Relaxed structures from a DFT study of vanadium (V, which isn't a vacancy) on Ti's site in SrTiO3 (Pm-3m)

They can include metastable forms and reference structures, such as a clean host or a free molecule. Learned potentials proposed many of the starting structures, and made any amorphous part.

A periodic cell (O36Sr12Ti11V, charge +1), relaxed in r2SCAN with forces of up to 0.14 eV/Å left:
60
Lattice="3.9067 7.8133 3.9067 3.9067 3.9067 -7.8133 -3.9067 7.8133 -3.9067" pbc="T T T"
O 1.953 7.824 -9.766
Ti 1.953 9.733 -9.763
O 0.006 9.789 -9.765
V 1.946 13.66 -9.758
O 1.953 13.676 -7.879
Sr 3.908 3.91 -7.809
O 1.957 5.859 -7.814
Sr -0.001 7.815 -7.811
O 1.949 9.787 -7.819
Sr 0 11.723 -7.812
Sr 3.899 11.721 -7.819
Sr 3.895 15.614 -7.821
O 1.969 3.908 -5.866
O 0.006 5.856 -5.858
Ti 1.926 5.861 -5.86
O 3.967 5.861 -5.866
O 1.968 7.809 -5.869
Ti -1.955 9.766 -5.878
Ti 1.952 9.767 -5.86
O 3.909 9.752 -5.856
Ti 5.856 9.774 -5.862
O 1.958 11.727 -5.878
O 3.906 13.672 -5.874
Ti 5.858 13.663 -5.86
O 1.966 15.626 -5.879
O -1.962 7.812 -5.844
O -0.005 9.759 -5.846
Ti 1.951 13.674 -5.829
Sr 0 3.904 -3.906
O -1.956 5.879 -3.901
O 1.972 5.854 -3.914
Sr -0.007 7.823 -3.899
Sr 3.909 7.807 -3.91
O -1.952 9.768 -3.851
O 1.938 9.776 -3.903
O 5.861 9.751 -3.911
Sr -0.011 11.707 -3.898
Sr 3.904 11.714 -3.907
O 1.955 13.679 -3.914
O 1.952 17.571 -3.9
O -0.004 5.879 -1.962
Ti 1.952 5.861 -1.954
O 3.913 5.868 -1.972
O 1.941 7.819 -1.95
O -1.948 7.882 -1.955
O -0.054 9.77 -1.953
Ti 1.967 9.768 -1.954
O 3.901 9.771 -1.955
Ti 5.867 9.767 -1.964
O -1.955 11.663 -1.959
O -0.004 13.656 -1.956
O -0.001 1.954 -1.941
O 1.949 3.903 -1.945
O 1.943 11.721 -1.945
Ti 1.939 13.673 -1.937
Sr 0.01 3.897 0.008
O 1.958 5.845 0.001
Sr 3.902 7.813 -0.002
O 1.949 9.767 0
O 1.954 7.801 1.95

A periodic cell (O36Sr12Ti11V, charge -1, atomic moments summing to 1.8 μB), relaxed in r2SCAN with forces of up to 0.23 eV/Å left:
60
Lattice="3.9067 7.8133 3.9067 3.9067 3.9067 -7.8133 -3.9067 7.8133 -3.9067" pbc="T T T"
O 0.001 9.779 -9.766
O 1.953 5.862 -7.816
O 1.961 9.768 -7.811
Sr -0.002 11.718 -7.816
Sr 3.904 11.725 -7.814
O 1.945 13.669 -7.762
O 1.954 3.914 -5.858
Ti 1.975 5.861 -5.854
O 3.894 5.86 -5.857
O 1.959 7.811 -5.863
O 5.861 7.82 -5.855
O 0.007 9.76 -5.879
Ti 1.952 9.766 -5.865
O 3.91 9.758 -5.857
Ti 5.861 9.751 -5.855
Ti 1.948 13.67 -5.89
O 3.91 13.667 -5.85
O 5.855 15.626 -5.861
Ti -1.95 9.768 -5.83
O 1.953 11.709 -5.844
O 1.961 15.631 -5.843
O -1.947 9.769 -3.959
O 1.948 5.869 -3.902
Sr -3.903 7.815 -3.903
Sr -0.003 7.812 -3.909
Sr 3.906 7.812 -3.907
O 1.956 9.756 -3.911
O 5.86 9.767 -3.9
Sr -0.002 11.721 -3.906
Sr 3.907 11.723 -3.909
O 1.954 13.663 -3.895
Sr 3.905 15.622 -3.911
O 1.952 3.917 -1.97
Ti -1.957 5.873 -1.96
O -0.004 5.868 -1.956
O -1.953 7.805 -1.956
O 1.946 7.814 -1.952
V -1.955 9.766 -1.954
O 0.012 9.766 -1.957
Ti 1.931 9.764 -1.96
O 3.91 9.767 -1.956
O 1.951 11.711 -1.958
O -0.002 13.659 -1.954
Ti 1.965 13.673 -1.968
O 3.903 13.673 -1.953
O 1.943 15.622 -1.972
Ti 1.954 5.859 -1.949
O 3.899 5.866 -1.936
Ti 5.847 9.765 -1.939
Sr 0.004 3.901 0.004
O 1.945 5.858 -0.003
Sr 3.905 7.816 0.002
O 1.954 9.764 0.002
O 5.857 9.776 -0.012
Sr -0.002 11.716 -0.001
Sr 3.902 11.717 0
O 1.953 13.672 -0.008
O 3.901 9.772 1.944
O 1.96 7.813 1.957
Ti 1.951 9.765 1.952

A periodic cell (O36Sr12Ti11V, charge -3), relaxed in r2SCAN with forces of up to 0.14 eV/Å left:
60
Lattice="3.9067 7.8133 3.9067 3.9067 3.9067 -7.8133 -3.9067 7.8133 -3.9067" pbc="T T T"
Ti 1.937 9.795 -9.77
V 1.94 13.673 -9.766
O -0.02 9.899 -9.619
Sr 3.9 7.807 -7.803
O 2.095 9.773 -7.81
Sr -0.013 11.716 -7.811
Sr 3.887 11.726 -7.827
O 1.815 13.661 -7.817
Sr 3.878 15.624 -7.817
O 3.893 5.742 -5.973
O -0.015 9.627 -5.996
O 3.902 13.526 -5.995
Ti 1.973 5.854 -5.85
O 2.079 7.818 -5.866
Ti 5.85 9.739 -5.855
Ti 1.943 9.766 -5.864
O 1.788 11.716 -5.851
Ti 1.929 13.671 -5.895
Ti 5.842 13.673 -5.862
O 2.089 15.626 -5.865
O 5.693 15.624 -5.851
O 5.727 7.808 -5.85
Ti -1.961 9.766 -5.826
O -0.018 6.005 -5.722
O 3.898 9.9 -5.725
O 2.079 5.871 -3.9
Sr -0.019 7.817 -3.899
Sr 3.903 7.802 -3.919
O -1.841 9.773 -3.905
O 1.804 9.754 -3.911
O 6.005 9.782 -3.898
Sr -0.015 11.712 -3.906
Sr 3.895 11.728 -3.902
Sr 7.807 11.717 -3.902
O 2.093 13.678 -3.91
O 5.719 13.663 -3.905
Sr 3.895 15.613 -3.907
O -0.015 5.731 -2.091
O 3.9 9.625 -2.1
O 0 13.535 -2.103
O 2.097 3.912 -1.963
O -1.849 7.819 -1.965
Ti 1.904 9.769 -1.96
O 2.089 11.718 -1.965
Ti 1.944 13.676 -1.963
Ti 1.932 5.856 -1.945
O 1.808 7.811 -1.946
Ti 5.842 9.76 -1.947
O 5.703 11.724 -1.937
O 1.791 15.629 -1.945
O -0.013 2.103 -1.819
O 3.897 6.002 -1.827
O -0.014 9.885 -1.843
O 1.793 5.85 -0.002
Sr 3.888 7.817 0.009
O 2.087 9.779 -0.002
O 5.693 9.762 -0.004
Sr 3.892 11.715 0.002
O 1.791 13.66 -0.013
O 2.097 7.816 1.943

A periodic cell (O36Sr12Ti11V, charge -3, atomic moments summing to 1.8 μB), relaxed in r2SCAN with forces of up to 0.20 eV/Å left:
60
Lattice="3.9067 7.8133 3.9067 3.9067 3.9067 -7.8133 -3.9067 7.8133 -3.9067" pbc="T T T"
Ti 1.95 9.788 -9.768
O 1.96 9.761 -7.814
Sr 0.006 11.72 -7.823
Sr 3.9 11.727 -7.817
O 1.948 13.67 -7.776
Sr 3.901 15.622 -7.817
O -0.009 5.869 -5.858
O 3.864 5.858 -5.862
O -1.949 7.814 -5.866
O 1.948 7.819 -5.858
O 5.86 7.851 -5.856
O 0.006 9.766 -5.872
Ti 1.957 9.765 -5.861
O 3.903 9.776 -5.862
O 1.942 11.716 -5.856
Ti 1.943 13.668 -5.888
O 3.909 13.666 -5.859
O 1.948 15.625 -5.854
O 5.851 15.617 -5.863
O 3.897 17.575 -5.859
Ti 1.984 5.863 -5.85
Ti -1.945 9.77 -5.833
O 1.946 5.861 -3.9
Sr -0.01 7.815 -3.902
Sr 3.916 7.811 -3.911
O -1.949 9.769 -3.945
O 1.961 9.764 -3.914
O 5.863 9.773 -3.902
Sr -0.007 11.717 -3.898
Sr 3.911 11.725 -3.907
O 1.958 13.67 -3.901
O 5.85 13.675 -3.912
Sr 3.906 15.622 -3.91
O -0.003 1.959 -1.956
O 1.964 3.91 -1.958
O 0.002 5.849 -1.953
Ti 1.948 5.86 -1.953
O -1.956 7.775 -1.959
O 1.958 7.806 -1.956
V -1.954 9.766 -1.954
O 0.041 9.768 -1.951
Ti 1.921 9.762 -1.965
O 3.914 9.757 -1.955
O 1.97 11.721 -1.959
O 0.008 13.677 -1.956
Ti 1.963 13.672 -1.965
O 3.899 5.859 -1.941
Ti 5.849 9.767 -1.942
O 5.842 11.717 -1.948
Sr 0.002 0.005 0.002
Sr 0.004 3.897 0.002
O 1.945 5.864 0
Sr 3.906 7.817 0.004
O 1.961 9.764 0.004
O 5.855 9.769 -0.006
Sr 3.902 11.714 0.001
O 1.949 13.666 -0.005
Ti 1.956 5.838 1.955
O 1.959 7.822 1.954
Ti 1.953 9.766 1.953

A periodic cell (O36Sr12Ti11V, charge -2, atomic moments summing to 2.7 μB), relaxed in r2SCAN with forces of up to 0.17 eV/Å left:
60
Lattice="3.9067 7.8133 3.9067 3.9067 3.9067 -7.8133 -3.9067 7.8133 -3.9067" pbc="T T T"
Sr 3.906 3.908 -7.812
Sr 3.907 7.806 -7.811
O 1.959 9.761 -7.81
Sr 0.002 11.719 -7.819
O 1.945 13.667 -7.775
O -0.01 5.873 -5.856
Ti 1.988 5.862 -5.852
O 3.862 5.857 -5.86
O 1.947 7.819 -5.857
O 5.859 7.85 -5.855
O 0.006 9.767 -5.873
Ti 1.958 9.766 -5.864
O 3.901 9.778 -5.861
Ti 1.943 13.67 -5.894
O 3.907 13.663 -5.861
O 1.955 15.625 -5.852
O 5.85 15.614 -5.861
O 3.896 17.577 -5.857
Ti -1.945 9.768 -5.826
O 1.944 11.713 -5.849
O 1.946 5.867 -3.901
Sr -0.009 7.811 -3.906
Sr 3.914 7.814 -3.908
O -1.946 9.771 -3.946
O 1.96 9.758 -3.913
O 5.865 9.776 -3.898
Sr -0.003 11.719 -3.901
Sr 3.911 11.724 -3.904
O 1.955 13.668 -3.899
O 5.849 13.674 -3.908
Sr 3.905 15.62 -3.908
O -0.002 1.962 -1.953
O 1.961 3.913 -1.964
O 0.004 5.847 -1.953
Ti -1.959 5.887 -1.959
O -1.954 7.776 -1.96
O 1.958 7.806 -1.956
V -1.954 9.766 -1.954
O 0.043 9.769 -1.954
Ti 1.917 9.764 -1.962
O 3.916 9.752 -1.958
O 1.971 11.719 -1.961
O 0.009 13.675 -1.958
Ti 1.967 13.672 -1.967
O 1.95 15.627 -1.962
Ti 1.947 5.859 -1.95
O 3.899 5.858 -1.94
Ti 5.844 9.766 -1.941
O 5.841 11.72 -1.946
O 1.947 5.864 -0.004
Sr -0.003 7.819 -0.003
Sr 3.907 7.819 0.002
O 1.962 9.765 0.001
O 5.857 9.771 -0.009
Sr -0.002 11.718 -0.003
Sr 3.901 11.715 -0.003
O 1.947 13.663 -0.009
Ti 1.957 5.832 1.958
O 1.962 7.825 1.953
Ti 1.953 9.766 1.953

A periodic cell (O36Sr12Ti11V, atomic moments summing to 0.9 μB), relaxed in r2SCAN with forces of up to 0.10 eV/Å left:
60
Lattice="3.9067 7.8133 3.9067 3.9067 3.9067 -7.8133 -3.9067 7.8133 -3.9067" pbc="T T T"
O 0.004 9.762 -9.767
V 1.95 13.672 -9.766
O 1.983 5.858 -7.806
O 1.963 9.757 -7.81
Sr 0.005 11.723 -7.816
Sr 3.901 11.722 -7.815
O 1.952 13.674 -7.799
Sr 3.9 15.62 -7.814
O 1.987 3.915 -5.853
O 0.015 5.845 -5.859
Ti 1.925 5.86 -5.854
O 3.988 5.857 -5.861
O 1.987 7.802 -5.858
O 5.857 7.826 -5.859
O 0.003 9.743 -5.872
Ti 5.851 9.749 -5.853
Ti 1.948 9.767 -5.869
Ti 1.949 13.672 -5.875
Ti 5.858 13.671 -5.86
Ti -1.953 9.766 -5.845
O 3.902 9.777 -5.844
O 1.941 11.714 -5.85
O 3.904 13.671 -5.845
O 1.953 15.636 -5.849
Sr -0.004 3.905 -3.895
O 1.986 5.866 -3.914
Sr -0.012 7.821 -3.899
Sr 3.913 7.805 -3.912
O -1.95 9.763 -3.921
O 1.922 9.758 -3.901
O 5.857 9.779 -3.898
Sr -0.009 11.714 -3.904
Sr 3.905 11.719 -3.918
O 1.956 13.668 -3.904
Sr 3.903 15.628 -3.915
O 1.968 3.911 -1.964
O 0.005 5.849 -1.971
Ti -1.951 5.873 -1.96
O -1.947 7.799 -1.955
O 1.923 7.823 -1.957
O -0.077 9.77 -1.953
Ti 1.972 9.766 -1.958
O 3.892 9.782 -1.955
O 1.922 11.712 -1.963
O -0.003 13.678 -1.955
Ti 1.933 13.676 -1.96
O 1.955 15.617 -1.967
Ti 1.954 5.857 -1.944
O 3.905 5.882 -1.943
Ti 5.872 9.763 -1.946
Sr 0.002 0.003 0.002
Sr 0.001 3.903 0.001
O 1.944 5.868 -0.005
Sr 3.905 7.811 0.007
O 1.925 9.769 -0.008
O 5.857 9.772 -0.005
O 1.956 13.661 -0.01
O 3.909 9.768 1.939
O 1.955 7.819 1.952
O 1.953 11.715 1.953

A periodic cell (O36Sr12Ti11V, charge -2, atomic moments summing to 2.7 μB), relaxed in r2SCAN with forces of up to 0.19 eV/Å left:
60
Lattice="3.9067 7.8133 3.9067 3.9067 3.9067 -7.8133 -3.9067 7.8133 -3.9067" pbc="T T T"
O -0.008 9.87 -9.668
Sr 0.008 11.721 -7.851
O 2.075 9.825 -7.824
O 1.845 13.587 -7.795
O 3.863 5.733 -5.978
O 2.063 7.809 -5.956
O 0.006 9.632 -6.004
O 3.914 13.528 -5.984
Ti 1.993 5.843 -5.877
Ti 1.956 9.755 -5.882
Ti 1.936 13.658 -5.917
O 2.082 15.617 -5.943
O -0.009 5.987 -5.758
O 5.75 7.836 -5.804
Ti -1.947 9.762 -5.841
O 3.904 9.891 -5.768
O 1.818 11.704 -5.788
O 5.73 15.605 -5.797
O -1.841 9.829 -3.963
O 2.052 5.938 -3.917
Sr -0.018 7.816 -3.911
Sr 3.921 7.79 -3.943
O 1.854 9.667 -3.931
O 5.982 9.848 -3.917
Sr -0.015 11.7 -3.91
Sr 3.908 11.715 -3.922
O 5.739 13.582 -3.925
O 2.073 13.736 -3.917
Sr 3.9 15.606 -3.937
O 2.096 3.902 -2.062
O 0.006 5.711 -2.082
O 3.92 9.617 -2.092
O 2.097 11.708 -2.057
O 0.014 13.55 -2.086
Ti -1.958 5.882 -1.978
Ti 1.944 5.851 -1.968
O -1.841 7.768 -2.047
V -1.953 9.755 -1.973
Ti 1.915 9.761 -1.977
Ti 5.846 9.752 -1.962
Ti 1.965 13.666 -1.985
O -0.002 2.078 -1.869
O 1.842 7.795 -1.894
O 0.044 9.872 -1.873
O 5.718 11.708 -1.884
O 1.829 15.614 -1.906
O 3.905 5.973 -1.844
Sr 0.008 3.882 -0.005
O 1.834 5.78 -0.022
Sr -0.009 7.815 -0.035
Sr 3.904 7.817 -0.011
O 5.747 9.681 -0.026
O 2.076 9.839 -0.018
Sr -0.02 11.703 -0.021
Sr 3.904 11.704 -0.026
O 1.836 13.569 -0.025
Sr 0.009 15.628 -0.017
Ti 1.954 5.817 1.942
O 2.086 7.811 1.854
Ti 1.948 9.756 1.933

A periodic cell (O78Sr26Ti25V, charge +1), relaxed in r2SCAN:
130
Lattice="11.72 3.9067 0 0 11.72 -3.9067 3.9067 0 11.72" pbc="T T T"
Sr 0.001 11.716 -3.905
O 5.853 7.818 -1.951
Ti 1.954 9.733 -1.95
O 3.896 9.791 -1.951
Ti 5.86 9.768 -1.955
O 7.811 9.78 -1.954
Ti 9.768 9.762 -1.953
O 9.775 11.725 -1.96
O 1.953 11.79 -1.952
O 7.801 13.681 -1.953
Ti 9.773 13.672 -1.955
O 11.724 13.697 -1.952
O 1.952 7.827 -1.943
O 5.843 11.729 -1.95
O 5.841 1.954 0.009
Sr 3.9 3.896 0.009
Sr 7.808 3.903 -0.005
O 1.955 5.846 0.005
O 5.864 5.861 0.005
O 9.788 5.859 0.006
Sr 3.913 7.815 0.003
Sr 7.809 7.82 0
Sr 11.724 7.81 0.007
O 1.948 9.786 -0.005
O 5.861 9.766 0.003
O 9.765 9.762 -0.001
Sr 3.905 11.715 0
Sr 7.817 11.711 0.004
Sr 11.709 11.714 0.003
O 9.761 13.67 -0.002
O 1.951 1.951 0.063
O 1.952 3.846 1.949
O 1.951 7.801 1.944
O 7.806 13.666 1.948
V 1.945 1.94 1.961
Ti 5.876 1.95 1.952
O 3.843 1.955 1.952
O 5.844 3.9 1.959
O 9.785 3.911 1.95
O 3.902 5.841 1.953
O 7.827 5.85 1.955
Ti 1.947 5.873 1.953
Ti 5.846 5.858 1.956
Ti 9.741 5.856 1.958
O 11.788 5.857 1.953
O 5.853 7.804 1.96
O 9.787 7.798 1.953
O 7.815 9.749 1.957
O 11.726 9.746 1.952
Ti 1.95 9.772 1.956
O 3.903 9.758 1.958
Ti 5.859 9.764 1.955
Ti 9.765 9.761 1.957
O 5.861 11.716 1.96
O 9.772 11.712 1.955
Ti 9.765 13.672 1.955
O 11.718 13.666 1.956
O 1.955 1.953 3.837
O 5.841 1.951 3.904
Sr 3.9 3.901 3.903
Sr 7.813 3.904 3.915
Sr 11.717 3.903 3.911
O 1.955 5.844 3.896
O 5.864 5.859 3.908
O 9.79 5.856 3.898
Sr 3.908 7.814 3.914
Sr 7.812 7.816 3.913
Sr 11.721 7.811 3.908
O 5.859 9.772 3.914
O 9.766 9.761 3.907
Sr 3.908 11.71 3.911
Sr 7.818 11.713 3.909
Sr 11.712 11.716 3.915
O 9.752 13.673 3.91
O 13.666 13.68 3.901
O 1.953 0.003 5.838
O 3.899 1.946 5.839
O 11.731 5.856 5.84
O 13.676 7.801 5.835
O 13.672 11.716 5.847
Ti 5.858 1.948 5.851
O 5.861 3.901 5.867
O 9.767 3.903 5.861
O 3.908 5.858 5.86
Ti 5.859 5.856 5.858
O 7.819 5.857 5.852
Ti 9.767 5.859 5.862
Ti 13.672 5.86 5.889
O 5.86 7.813 5.876
O 9.765 7.809 5.861
O 3.903 9.766 5.862
Ti 5.86 9.764 5.864
O 7.811 9.763 5.863
Ti 9.766 9.764 5.861
O 11.721 9.763 5.86
Ti 13.673 9.764 5.858
O 5.858 11.726 5.884
O 9.763 11.719 5.861
Ti 9.76 13.671 5.861
O 11.713 13.675 5.867
Ti 13.672 13.675 5.862
O 5.847 1.949 7.828
Sr 3.909 3.911 7.812
Sr 7.817 3.907 7.812
Sr 11.711 3.903 7.818
O 5.866 5.853 7.82
O 9.779 5.859 7.812
O 13.683 5.859 7.801
Sr 3.902 7.809 7.805
Sr 7.819 7.811 7.809
Sr 11.714 7.818 7.814
O 5.857 9.786 7.828
O 9.766 9.765 7.816
O 13.675 9.756 7.808
Sr 7.812 11.719 7.817
Sr 11.717 11.714 7.805
O 13.666 13.671 7.813
Ti 5.858 1.946 9.753
O 3.91 1.954 9.786
O 7.8 1.954 9.784
O 5.859 3.902 9.788
O 9.763 3.907 9.769
O 13.671 3.909 9.761
Ti 5.862 5.845 9.768
O 3.91 5.865 9.764
O 7.813 5.866 9.768
Ti 9.764 5.858 9.772
O 11.726 5.864 9.777
Ti 13.675 5.859 9.782
O 13.671 7.811 9.761

A periodic cell (O78Sr26Ti25V, charge -1, atomic moments summing to 1.8 μB), relaxed in r2SCAN with forces of up to 0.11 eV/Å left:
130
Lattice="11.72 3.9067 0 0 11.72 -3.9067 3.9067 0 11.72" pbc="T T T"
O 1.953 7.819 -1.958
O 5.857 7.816 -1.954
Ti 1.95 9.792 -1.953
O 3.907 9.774 -1.956
Ti 5.86 9.768 -1.953
O 7.812 9.772 -1.951
Ti 9.769 9.763 -1.955
O 11.718 9.768 -1.951
O 1.954 11.723 -1.955
O 5.86 11.721 -1.956
O 7.818 13.676 -1.953
Ti 9.759 13.675 -1.953
O 11.723 13.681 -1.954
O 9.769 11.722 -1.946
Sr 0.009 0.014 0.008
O 1.957 1.953 -0.039
Sr 3.895 3.898 0.009
Sr 7.816 3.909 -0.001
O 1.949 5.866 -0.005
O 5.853 5.858 0
O 9.759 5.861 -0.003
Sr 3.899 7.812 0.001
Sr 7.819 7.806 -0.002
Sr 11.731 7.799 0.006
O 1.956 9.761 0.006
O 5.861 9.765 -0.003
O 9.767 9.768 0.004
Sr 3.896 11.732 -0.006
Sr 7.809 11.728 0.001
Sr 11.726 11.723 0
O 9.774 13.676 0.001
Ti 9.792 5.859 1.948
O 5.86 7.812 1.945
O 5.864 11.716 1.946
V 1.953 1.955 1.954
O 3.908 1.953 1.954
Ti 5.834 1.955 1.96
O 1.953 3.904 1.956
O 5.859 3.906 1.951
O 9.768 3.909 1.957
Ti 1.956 5.835 1.954
O 3.904 5.854 1.955
Ti 5.868 5.861 1.953
O 7.809 5.858 1.952
O 11.718 5.861 1.955
O 1.952 7.808 1.96
O 9.767 7.813 1.956
Ti 1.954 9.76 1.954
O 3.91 9.764 1.952
Ti 5.86 9.769 1.954
O 7.816 9.761 1.952
Ti 9.769 9.766 1.954
O 11.72 9.759 1.956
O 9.771 11.718 1.956
O 7.823 13.671 1.954
Ti 9.768 13.677 1.957
O 11.723 13.673 1.951
O 13.673 15.617 1.974
O 1.95 1.954 3.947
O 5.87 1.952 3.91
Sr 3.899 3.893 3.901
Sr 7.811 3.904 3.907
Sr 11.731 3.916 3.898
O 5.855 5.861 3.902
O 9.756 5.862 3.913
Sr 3.903 7.81 3.904
Sr 7.815 7.809 3.907
Sr 11.732 7.799 3.9
O 5.864 9.757 3.899
O 9.768 9.765 3.907
O 13.671 9.77 3.917
Sr 3.906 11.731 3.905
Sr 7.807 11.728 3.909
Sr 11.727 11.719 3.908
O 9.782 13.673 3.904
O 13.677 13.662 3.913
Ti 13.675 5.856 5.824
O 5.859 7.812 5.846
O 5.862 11.712 5.838
O 3.914 1.951 5.876
Ti 5.857 1.954 5.874
O 5.861 3.909 5.852
O 9.767 3.907 5.863
O 3.906 5.86 5.861
Ti 5.861 5.862 5.86
O 7.808 5.86 5.861
Ti 9.767 5.859 5.857
O 11.709 5.86 5.878
O 9.765 7.814 5.863
O 13.673 7.82 5.883
O 3.908 9.767 5.859
Ti 5.859 9.771 5.86
O 7.815 9.766 5.859
Ti 9.767 9.765 5.86
O 11.719 9.764 5.863
Ti 13.677 9.759 5.861
O 9.768 11.719 5.858
O 13.675 11.721 5.874
Ti 9.764 13.676 5.864
O 11.724 13.674 5.859
Ti 13.673 13.673 5.859
O 5.871 1.952 7.8
Sr 3.909 3.895 7.814
Sr 7.803 3.903 7.815
Sr 11.729 3.913 7.813
O 5.858 5.873 7.808
O 9.749 5.861 7.817
O 13.663 5.859 7.827
Sr 3.91 7.817 7.816
Sr 7.806 7.814 7.814
Sr 11.728 7.803 7.812
O 5.862 9.761 7.804
O 9.766 9.767 7.814
O 13.672 9.776 7.822
Sr 7.801 11.733 7.821
Sr 11.719 11.725 7.813
O 9.776 13.672 7.808
O 13.679 13.675 7.818
O 7.824 1.953 9.749
O 5.86 3.916 9.746
O 3.9 1.953 9.751
Ti 5.861 1.955 9.802
O 9.764 3.907 9.766
O 13.674 3.904 9.774
Ti 5.859 5.867 9.77
O 7.81 5.863 9.772
Ti 9.765 5.858 9.767
O 11.71 5.862 9.767
Ti 13.677 5.858 9.751
O 13.67 7.817 9.774

A periodic cell (O78Sr26Ti25V, charge -2, atomic moments summing to 2.7 μB), relaxed in r2SCAN:
130
Lattice="11.72 3.9067 0 0 11.72 -3.9067 3.9067 0 11.72" pbc="T T T"
O 3.921 9.651 -2.043
Ti 9.767 9.772 -1.96
O 2.052 11.697 -1.989
O 9.884 11.715 -1.993
O 7.835 13.566 -2.036
Ti 9.753 13.681 -1.956
O 1.846 7.803 -1.923
Ti 1.95 9.812 -1.95
Ti 5.856 9.778 -1.949
O 7.824 9.865 -1.857
O 5.774 11.709 -1.913
O 11.726 13.766 -1.866
Sr 0.01 0.018 0.009
O 2.026 1.988 -0.027
Sr 3.906 3.91 0.013
Sr 7.823 3.914 0.004
O 1.862 5.831 -0.004
O 9.683 5.821 0.002
O 5.943 5.907 -0.001
Sr 3.907 7.814 0.005
Sr 7.823 7.81 0.003
Sr 11.732 7.812 0.003
O 5.772 9.721 -0.003
O 2.057 9.803 0.007
O 9.867 9.822 0.005
Sr 3.908 11.728 -0.001
Sr 7.818 11.732 -0.002
Sr 11.73 11.73 -0.003
O 9.697 13.634 0.004
O 5.972 3.914 1.904
O 3.911 5.774 1.867
O 11.695 5.778 1.891
Ti 9.812 5.858 1.94
O 2.074 7.831 1.928
O 9.865 7.832 1.912
Ti 1.962 9.748 1.948
O 7.815 9.675 1.858
O 5.989 11.729 1.898
O 11.729 13.573 1.871
V 1.959 1.957 1.954
O 3.944 2.043 2.015
Ti 5.827 1.965 1.968
O 1.867 3.937 1.99
O 9.666 3.908 2.006
Ti 1.971 5.822 1.956
Ti 5.887 5.863 1.956
O 7.803 5.975 2.04
O 5.755 7.826 1.992
Ti 5.872 9.768 1.962
Ti 9.785 9.765 1.95
O 3.916 9.9 2.045
O 11.717 9.892 2.043
O 9.652 11.735 2.007
Ti 9.77 13.675 1.958
O 1.895 1.926 3.935
O 5.953 1.998 3.906
Sr 3.911 3.897 3.9
Sr 7.817 3.907 3.903
Sr 11.732 3.911 3.894
O 5.763 5.823 3.903
O 2.04 5.913 3.922
O 9.834 5.917 3.918
Sr 3.918 7.808 3.897
Sr 7.829 7.818 3.904
Sr 11.736 7.801 3.892
O 9.687 9.727 3.91
O 5.961 9.813 3.897
Sr 3.91 11.736 3.912
Sr 7.814 11.724 3.914
Sr 11.733 11.72 3.907
O 13.595 13.643 3.916
O 9.868 13.728 3.905
O 3.921 1.842 5.799
O 9.895 3.918 5.814
O 7.811 5.74 5.777
Ti 13.679 5.848 5.818
Ti 9.778 5.862 5.85
O 5.991 7.813 5.803
O 13.798 7.828 5.836
O 3.92 9.643 5.768
O 11.722 9.649 5.779
O 9.896 11.722 5.811
Ti 5.863 1.956 5.883
O 7.829 2.091 5.937
O 5.738 3.914 5.888
O 13.561 3.913 5.905
Ti 5.872 5.868 5.864
O 11.716 5.99 5.941
O 9.649 7.819 5.91
Ti 5.861 9.78 5.868
Ti 9.774 9.769 5.861
Ti 13.687 9.758 5.856
O 7.823 9.892 5.945
O 5.748 11.712 5.886
O 13.557 11.728 5.917
Ti 9.764 13.681 5.871
Ti 13.673 13.675 5.856
O 11.735 13.802 5.941
O 3.907 5.993 5.954
O 5.804 1.914 7.802
Sr 3.917 3.898 7.811
Sr 7.812 3.914 7.824
Sr 11.733 3.909 7.804
O 9.675 5.814 7.816
O 5.952 5.901 7.805
O 13.741 5.907 7.827
Sr 3.908 7.827 7.826
Sr 7.814 7.821 7.817
Sr 11.731 7.815 7.808
O 5.785 9.719 7.802
O 13.586 9.727 7.826
O 9.86 9.813 7.813
Sr 7.811 11.739 7.83
Sr 11.717 11.726 7.816
O 9.712 13.626 7.802
O 13.782 13.72 7.818
O 7.829 1.831 9.688
O 5.985 3.908 9.722
O 13.808 3.907 9.739
O 3.912 5.734 9.679
O 11.716 5.731 9.69
Ti 13.683 5.864 9.745
O 9.892 7.806 9.72
Ti 5.868 1.971 9.809
O 3.905 2.072 9.831
O 9.651 3.904 9.814
Ti 5.862 5.887 9.777
Ti 9.774 5.869 9.765
O 13.558 7.812 9.825
O 7.817 5.968 9.853
